Simulation summary

| Compound | Space group | Case | measured | Functional | Remark | Result |
|---|---|---|---|---|---|---|
| (110)-oriented B2 HfRh surface | - | - | - | r2SCAN+rVV10 | - | work function 4.11 eV |
| Zr<sub>2</sub>TiC<sub>3</sub> | P-3m1 | neutral point defect V<sub>C</sub>, C-rich regime | - | r2SCAN meta-GGA | - | formation energy 0.74 eV |
| MnFe<sub>4</sub>Ga | P-1 | - | - | r2SCAN meta-GGA | - | largest atomic moment 3.44 μB; magnetisation 2.16 T; size of the spin polarisation at Fermi level 41 %; lead of parallel spins over the best other order 58 meV per magnetic atom |
| W<sub>2</sub>MoMn<sub>3</sub>B<sub>4</sub> | Amm2 | - | - | r2SCAN meta-GGA | the magnetic order is undecided | largest atomic moment 2.45 μB; magnetisation 0.00 T; size of the spin polarisation at Fermi level 0.00 %; lead of parallel spins over the best other order -5 meV per magnetic atom |
| AgCuAl<sub>2</sub>Se<sub>4</sub> | I-42m | - | - | r2SCAN meta-GGA | - | density 4.89 g/cm³; energy above competing phases 34 meV/atom; cohesive energy 3.72 eV/atom |
| (0001)-oriented NiNb<sub>4</sub>S<sub>8</sub> surface | P6<sub>3</sub>/mmc | sites: 1 | - | RPA, on RPBE's structures | - | adsorption energy of OH in the RPA -0.20 eV |
| Ag<sub>3</sub>TaS<sub>4</sub> | P-43m | - | - | r2SCAN+rVV10 | - | shear modulus 11 GPa; Young's modulus 28 GPa |
| Ca3Cu8Sn4 | P63mc | - | - | r2SCAN meta-GGA | - | computed band gap 0.00 eV |
| LaAuO3 | C2/m | - | - | r2SCAN meta-GGA | - | density 8.33 g/cm³; energy above competing phases 31 meV/atom; cohesive energy 5.23 eV/atom |
| K<sub>2</sub>UO<sub>4</sub> | I4/mmm | ISPIN = 1 | - | r2SCAN+rVV10 | - | computed least direct gap 2.30 eV |
| PrSc11Al12N24 | Pm | (10-1) surface | - | r2SCAN meta-GGA | - | surface energy 1.76 J/m² |
| ScHf<sub>4</sub>N<sub>5</sub> | Immm | - | - | r2SCAN meta-GGA | - | density 11.95 g/cm³; energy above competing phases 16 meV/atom; cohesive energy 7.32 eV/atom; states at Fermi level 0.28 per eV per atom |
| KTl<sub>3</sub>Se<sub>2</sub> | C2/m | - | - | r2SCANh | - | computed band gap 0.90 eV |
| Nb7IrGa24 | P4/mmm | (001) surface | - | r2SCAN meta-GGA | - | surface energy 1.20 J/m² |
| Ca<sub>4</sub>MnO<sub>5</sub> | I4/m | - | - | r2SCAN+U | - | volume 13.2 Å³ per atom |
| gamma-B | - | point defect Cr<sub>B</sub> | - | the study of a defect (r2SCAN, against HSE06's band edges) | - | defect's formation energy in mid-gap, under the growth that favours it 4.01 eV |
| CoTiO<sub>3</sub> | R3c | - | CoTiO3 (R-3): volume = 10.31 Å³/atom (diffraction) | r2SCAN meta-GGA | - | volume 10.2 Å³ per atom |
| Ag2ZnAlF7 | Imma | - | - | r2SCAN+rVV10 | - | density-of-states mass of the electrons 0.53 mₑ; density-of-states mass of the holes 20.42 mₑ; electrons' least distance to the next band, among the states near their edge 3.35 eV; electron mass in the lightest direction 0.53 mₑ; electron mass in the heaviest direction 0.54 mₑ; distance from the electrons' edge to the other spin's 0.00 eV |
| Hg2CdTeSe2 | Cmc21 | Se vacancy | - | a hydrogen-like model (on r2SCAN+rVV10's band mass) | a hydrogen-like estimate | distance of the anion vacancy's deepest level from a band edge, by HSE06 0.01 eV; defect's donor level by HSE06, below the conduction-band bottom 0.00 eV |
| LiAuGa | P-6m2 | - | - | r2SCAN meta-GGA | - | formation energy -0.44 eV per atom |
| K2Bi8Se13 | C2/m | neutral Se vacancy | - | r2SCAN meta-GGA | - | change of the net moment by a vacancy 0.00 μB |
| (10-10)-oriented Li<sub>2</sub>PbSiO<sub>4</sub> surface | P3<sub>1</sub>21 | on: cation | - | r2SCAN meta-GGA | - | adsorption energy of H2O on a metal or metalloid ion -1.13 eV; adsorption energy of NH3 on a metal or metalloid ion -0.75 eV; adsorption energy of H2O on a metal or metalloid ion less that of NH3 -0.38 eV |
| In<sub>5</sub>Bi<sub>2</sub> | C2/m | - | - | r2SCAN+rVV10 | - | volume 28.2 Å³ per atom |
| (211)-oriented Ag<sub>2</sub>CuSnS<sub>4</sub> surface | I-42m | - | - | r2SCAN+rVV10 | - | surface energy 0.63 J/m² |